Computed values

With PBEsol, we obtain for Sn2HfRuO6 (Fm-3m) a density ρ of 7.945 g/cc, a mean NN distance of 2.134 angstrom, a length of lattice vector a of 8.002 angstrom and an average Sn-site bond length (12 nearest neighbors) of 2.830 angstrom.

Calculations on hexagonal In$_{2}$SeS (P-6m2) with PBE+D3 (remark: doubtful: it includes the strain energy of another functional's geometry) yield an E$_{f}$ of -0.57 eV/atom.

With r²SCAN, we obtain for PdAu (R-3m) (+1% biaxial strain in the (0001) plane) a calculated E$_{g}$ of 0.00 eV.

Calculations on trigonal Ga$_{6}$In$_{2}$Te$_{3}$Se$_{5}$ (P3m1) (sheared by +1.2% between the [1-100] and [0001] axes) with PBE+D3(BJ) yield a strain energy of 0.122 meV/atom and a shear stress τ of 0.121 GPa.

With r²SCAN, we obtain for trigonal MoNbSSe$_{3}$ (P3m1) (remark: doubtful: it includes the strain energy of another functional's geometry) an E$_{f}$ of -0.92 eV/atom.

With PBEsol+D3, we obtain for monoclinic AuP$_{2}$SbSe$_{6}$ (C2) (remark: doubtful: it includes the strain energy of another functional's geometry) an E$_{f}$ of -0.04 eV/atom.

With PBE, we obtain for zinc-blende ZnS (F-43m) (+2% biaxial strain in the (001) plane) a mean atomic volume of 20.5 Å³/atom. Measurements on unstrained ZnS (F-43m) find a volume of 19.09 Å³/atom (diffraction).

Calculations on Ba2ZrTiO6 (Fm-3m) (at 15 GPa) with PBE yield a calculated E$_{g}$ of 2.47 eV. When Ba2ZrTiO6 (alloy, Pm-3m) at ambient pressure is measured, the band gap is 3.3 eV (diffuse reflectance).

With r²SCAN, we obtain for orthorhombic TiZrSn$_{2}$O$_{6}$ (Pmm2) (uniaxially strained by +1.5% along [010]) a mean atomic volume of 13.8 Å³/atom.

With PBE, we obtain for tetragonal In$_{2}$Ba$_{3}$O$_{5}$Cl$_{2}$ (I4/mmm) a mean atomic volume of 19.7 Å³/atom. Experimentally, it has a volume of 18.64 Å³/atom (diffraction).

Calculations on tetragonal NbP (I4$_{1}$md) with LDA yield an E$_{f}$ of -1.09 eV/atom.

Calculations on HfWO5 (Pmc21) (on the lattice of TiWO5) with r²SCAN (remark: doubtful) yield an electron band mass of 4.25 m₀.

With PBE, we obtain for tetragonal Al$_{11}$AgV$_{4}$ (P4mm) an E$_{f}$ of -0.16 eV/atom.

With PBE, we obtain for a nanosheet of MoS$_{2}$ (uniaxial ΔL/L$_{0}$ = -0.8% along the in-plane direction orthogonal to a shortest lattice vector) a strain energy of 0.818 meV/atom and a σ$_{2D}$ (uniaxial, tensile positive) of -1.001 N/m.

Calculations on orthorhombic Pb$_{2}$AuSi$_{2}$ (Aea2) with RPBE (remark: doubtful) yield a density of states N(E) averaged over approximately E$_{F}$ ± 0.2 eV of 0.422 states/eV per atom.

With r²SCAN, we obtain for a sheet of PtSSe (remark: doubtful) a CBM depth below vacuum of 4.88 eV.

With MEAM (force field), we obtain for wurtzite AlN (P63mc) (+2.4% biaxial strain in the (0001) plane) a mean atomic volume of 10.6 Å³/atom. When unstrained AlN (P63mc) is measured, the volume is 10.43 Å³/atom (diffraction).

With r²SCAN, we obtain for cubic AuPt$_{3}$ (Pm-3m) (remark: without LO-TO splitting) a maximum zone-center phonon frequency (no LO-TO splitting) of 180 cm⁻¹.

With LDA, we obtain for monoclinic Re$_{2}$TiTa (P2/m) (-0.5% biaxial strain parallel to (001)) a density of states N(E) averaged over approximately E$_{F}$ ± 0.2 eV of 0.519 states/eV per atom.

Calculations on a sheet of CoCl2 (+1.2% biaxial strain in its plane) with r²SCAN yield a largest single-site spin moment (m$_{max}$) of 2.614 μB, a strain energy of 1.924 meV/atom and a mean in-plane 2D stress (positive = tensile) of 0.692 N/m.

With WC, we obtain for rhombohedral RbCsBr$_{2}$ (R-3m) a calculated minimum direct energy gap of 4.201 eV.

Calculations on tetragonal TiNiLa$_{2}$O$_{6}$ (P4/mmm) (at a pressure of 6 GPa) with rev-vdW-DF2 yield a density of states N(E) averaged over approximately E$_{F}$ ± 0.2 eV of 0.188 states/eV per atom, a near-E$_{F}$ spin polarization of 6.35 % and a largest single-site spin moment (m$_{max}$) of 0.356 μB. Experimentally, TiNiLa2O6 (P21/c) at ambient pressure has an ordered moment of 2.05 μB (for Ni, 1.5 K, neutron powder diffraction).

Calculations on monoclinic Al$_{6}$P$_{2}$As$_{3}$Sb (Cm) with PET-OMAD-S (machine-learned potential) yield a Debye temperature derived from elastic moduli of 377.9 K.

With PET-OMat-S (machine-learned potential), we obtain for tetragonal V$_{2}$CsP$_{2}$ (I4/mmm) (remark: without LO-TO splitting) a maximum zone-center phonon frequency (no LO-TO splitting) of 378 cm⁻¹.